Calculated properties

SrYAl₄ (space group #216) (+0.5% (110) biaxial strain) was studied in DFT-PBEsol (remark: without LO-TO splitting), where its highest phonon wavenumber at q = 0 (without LO–TO splitting) equals 351 cm-1.
Mg2Si (space group Fm-3m) was studied in N12 (remark: without LO-TO splitting), where its highest phonon wavenumber at q = 0 (without LO–TO splitting) equals 310 cm-1. Experiment gives Mg2Si (Fm-3m) a highest zone-centre phonon of 267 cm⁻¹ (at 300 K).
BaCaN4 (space group C2) was studied in WC (remark: without LO-TO splitting), where its highest phonon wavenumber at q = 0 (without LO–TO splitting) equals 1547 cm-1.
Within DFT-PBEsol, LiNbIrGa (space group F-43m) (remark: without LO-TO splitting) is found to have a highest phonon wavenumber at q = 0 (without LO–TO splitting) of 430 cm-1.